Simulation summary

Crystal; Symmetry; Case; Theory; Remark; Result; experiment
PdRu₂Hf₃; -; thin film exposing the (101) face, thickness ≈ 12 Å, indexed as {310} in the underlying cubic cell; PBEsol+DMFT; -; "largest lasting moment of a d shell in the paramagnet 0.084 μB; largest instantaneous moment of a d shell 1.473 μB; mass enhancement of the quasiparticles 1.041"; -
CdTe (cadmium telluride); Pnma, no. 62; -; PBEsol; -; volume 32 Å³/atom; CdTe (F-43m): volume 34.01 Å³/atom (diffraction)
RuMoWV; F-43m, no. 216; (110) facet, 6.5 Å thick; PBEsol; -; work function 4.8 eV; -
Ba3Lu2O6; I4/mmm; -; EV93; -; hole mass (harmonic mean over directions) 1.562 m_e; -
Cd₂SeS; P3m1, no. 156; -; r²SCAN; -; "lattice constant a 4.252 Å; lattice constant c 6.936 Å; density 5.134 g/cm³; mean distance to the nearest neighbour 2.577 Å; mean distance from S to its 4 nearest neighbours 2.568 Å"; -
BiPd₄As₃; Imm2, no. 44; (010) facet, 18.0 Å thick; HSE12s; -; density of states within about 0.2 eV of the Fermi level 0.403 states/eV per atom; -
Ga₃CuTi₃; C2/m, no. 12; neutral Ti-on-Ga antisite (TiGa) (next to 1 Cu, 3 Ga and 7 Ti), 42 atoms per supercell; r²SCAN; -; "mean outward shift of the defect site's first shell of neighbours 0.027 Å; largest shift of a host atom 0.330 Å"; -
Ag₂SrSbAs; P4/nmm, no. 129; (100) facet, 9.2 Å thick; PBEsol; -; surface energy 0.7 J/m2; -
OsK₂O₂Cl₄; I4/mmm, no. 139; (101) facet, 10.8 Å thick; HSE06; -; electron affinity 3.8 eV; -
Sc5CoNi4; P4/mmm; (110) surface, 6.6 Å film; PBEsol; -; net magnetic moment 0.0 μB/atom; -
NbYN₂O; Pmc2₁, no. 26; -; PBEsol; -; volume 13 Å³/atom; -
Co₂PdGe₂; P4/mbm, no. 127; (100) facet, 13.6 Å thick; PBEsol; -; surface energy 2.0 J/m2; -
Ir₂Sc₃Mg; -; thin film exposing the (110) face, with a thickness of about 9 Å, orientation given in the ordered crystal's own axes; PBEsol; -; "lattice constant a 4.391 Å; lattice constant b 11.77 Å; mean distance to the nearest neighbour 2.715 Å; height between the outermost atoms 6.991 Å"; -
damiaoite (In₂Pt); -; -; r²SCAN+SOC; doubtful: it includes the strain energy of another functional's geometry; formation energy -0.6 eV/atom; -
AlCu₅Pt₄; P-1, no. 2; (100) facet, 8.4 Å thick; PBEsol; -; work function 5.0 eV; -
Ga2AsSb; Pmn21; (100) surface, 10.4 Å film; r²SCAN; -; surface energy 0.6 J/m2; -